DFT results

PBE run on ZnSe (space group Fm-3m) finished: DOS within ~0.2 eV of EF = 0.290 states/eV per atom, Fermi-surface average of vF = 4.743 10⁵ m/s, total energy per atom referenced to the wurtzite (B4) structure = 303.3 meV per atom
optB88-vdW run on ordered Sc₀.₇₅Al₀.₂₅N (space group I4/mmm), -0.5% (001) biaxial strain (remark: doubtful) finished: CBM effective mass = 0.22 m_e
PET-OMAD-S (machine-learned potential) run on PbMgSeTe (space group R3m) finished: G_VRH = 25.01 GPa, Young's modulus (Voigt–Reuss–Hill average) = 64.03 GPa, c11 = 79.91 GPa, c12 = 30.13 GPa, c13 = 35.51 GPa, c33 = 74.94 GPa
PBEsol run on Ag₃Ga (space group P3̄m1) finished: DOS within ~0.2 eV of EF = 0.281 states/eV per atom, Fermi-surface average of vF = 10.46 10⁵ m/s, direction-averaged Drude plasma frequency = 8.243 eV, ħω_p,ab = 8.426 eV, unscreened plasma frequency along c = 7.864 eV, mean ρ0 × λ over crystal directions = 8.823 10⁻¹⁶ Ω m²
r²SCAN run on rock-salt SiC (space group Fm-3m) finished: density ρ = 4.071 g cm⁻³, nearest-neighbor distance averaged over all atoms = 2.015 Å, unit-cell edge length a = 4.029 Å, d_min(Si–any atom) = 2.015 Å [measured: SiC (hexagonal, P63mc): density = 3.16 g/cm³]
r²SCAN run on TaAl (space group Pm3̄m) finished: volume per atom = 16.5 Å³ per atom
PBEsol run on hcp Ag, under 4.5 GPa pressure finished: volume change = -3.392 %
r²SCAN run on ordered Sc₀.₅Ga₀.₅N (space group P3m1) finished: mh* (harmonic average over directions) = 2.446 m_e
r²SCAN run on wurtzite AlN (space group P63mc), at 1.5 GPa finished: calculated minimum direct energy gap = 4.999 eV [measured: AlN (2H, P63mc) at ambient pressure: band gap = 6.2 eV (300 K)]
r²SCAN run on rock-salt MgS (space group Fm-3m) finished: volume per atom = 17.5 Å³ per atom [measured: volume = 17.61 Å³/atom (diffraction)]
PET-OMAD-S (machine-learned potential) run on α-GaF₃ (remark: without LO-TO splitting) finished: ω_max(Γ) = 636 cm^-1
vdW-DF-cx run on cubic Li₃Sb, -0.5% strain applied along the [111] axis finished: calculated band gap Eg = 0.75 eV [measured: unstrained Li3Sb (β, Fm-3m): band gap = 1.25 eV]
PET-OMAD-S (machine-learned potential) run on fluorite CdF2 (space group Fm-3m), at 10 GPa finished: volume per atom = 12.1 Å³ per atom [measured: CdF2 (Fm-3m) at ambient pressure: volume = 13.03 Å³/atom (diffraction)]
PW91 run on zinc-blende GaP (space group F-43m), at 2 GPa finished: mh* (harmonic average over directions) = 0.213 m_e [measured: GaP (cubic, F-43m) at ambient pressure: hole mass = 0.6 m_e]
AM05 run on hcp Lu finished: DOS within ~0.2 eV of EF = 1.608 states/eV per atom, Fermi-surface average of vF = 3.274 10⁵ m/s
PET-OMAD-S (machine-learned potential) run on OsAl (space group Pm-3m) finished: volume per atom = 13.4 Å³ per atom
PBEsol run on zinc-blende CdSe (space group F4̄3m), -1.6% (001) biaxial strain finished: volume per atom = 28.0 Å³ per atom [measured: unstrained CdSe (P63mc): volume = 28.05 Å³/atom (diffraction)]
r²SCAN run on wurtzite ZnO (space group P63mc), +1% biaxial strain in the (0001) plane finished: mh* (harmonic average over directions) = 0.552 m_e, energy relative to the unstrained structure = 1.743 meV per atom, average in-plane stress (tensile positive) = 2.295 GPa [measured: unstrained ZnO (P63mc): hole mass = 0.59 m_e (overall value)]
revTPSS run on ZrCoSb (space group F4̄3m), lattice fixed to that of TiCoSb finished: calculated band gap Eg = 1.09 eV
PBE run on zinc-blende CdS (space group F-43m), -3.6% biaxial strain in the (001) plane, other dimensions held finished: calculated band gap Eg = 1.15 eV [measured: unstrained CdS (sphalerite, F-43m): band gap = 2.42 eV (298 K)]
PBE run on GaAl₂PN₄ (space group I4̄2m) finished: DOS within ~0.2 eV of EF = 0.152 states/eV per atom
PBEsol run on MgCdGe2O6 (space group R3) finished: E_f = -1.89 eV/atom
r²SCAN run on B2 RuAl, -2.25% (111) biaxial strain finished: product of resistivity and electron mean free path in the ab plane = 5.431 10⁻¹⁶ Ω m², ρ0λ along c = 5.606 10⁻¹⁶ Ω m², energy relative to the unstrained structure = 19.54 meV per atom, average in-plane stress (tensile positive) = -10.75 GPa
r²SCAN run on ordered Zr₀.₅Ti₀.₅N (space group P6̄m2), lattice fixed to that of ZrMoN₂ finished: product of resistivity and electron mean free path in the ab plane = 15.69 10⁻¹⁶ Ω m², ρ0λ along c = 7.054 10⁻¹⁶ Ω m²
PBEsol run on ordered Mg₀.₅Zn₀.₅O (space group R3̄m), +1.6% strain applied along the [11̄00] axis finished: longitudinal wave speed cL in a polycrystal = 7.242 km s⁻¹, transverse wave speed cT in a polycrystalline solid = 3.951 km s⁻¹, Debye temperature derived from elastic moduli = 617.2 K
PBEsol run on NaZnAs (space group P4/nmm) finished: unit-cell edge length a = 4.121 Å, c-axis length = 7.051 Å, density ρ = 4.529 g cm⁻³, nearest-neighbor distance averaged over all atoms = 2.726 Å, average distance between Zn and its 4 nearest neighbours = 2.569 Å [measured: a = 4.176 Å]
LDA run on cubic KTaO₃, under 15 GPa pressure finished: CBM effective mass = 0.36 m_e [measured: KTaO3 (perovskite, Pm-3m) at ambient pressure: electron mass = 0.8 m_e (density-of-states, Seebeck coefficient)]
PBE run on GaAs, +2.4% strain applied along the [110] axis finished: calculated band gap Eg = 0.22 eV [measured: unstrained GaAs (F-43m): band gap = 1.42 eV (300 K, bulk)]
PBEsol run on Ge (remark: doubtful) finished: DOS within ~0.2 eV of EF = 0.018 states/eV per atom
PET-OMAD-S (machine-learned potential) run on ordered CuBr₀.₇₅Cl₀.₂₅ (space group P4̄3m) finished: bulk elastic modulus = 56 GPa
PBE run on LaRh₂Si₂ (space group I4/mmm) finished: calculated band gap Eg = 0.00 eV
LDA (VWN) run on fluorite-type CoSi2 (space group Fm-3m), at 20 GPa finished: DOS within ~0.2 eV of EF = 0.307 states/eV per atom, Fermi-surface average of vF = 8.043 10⁵ m/s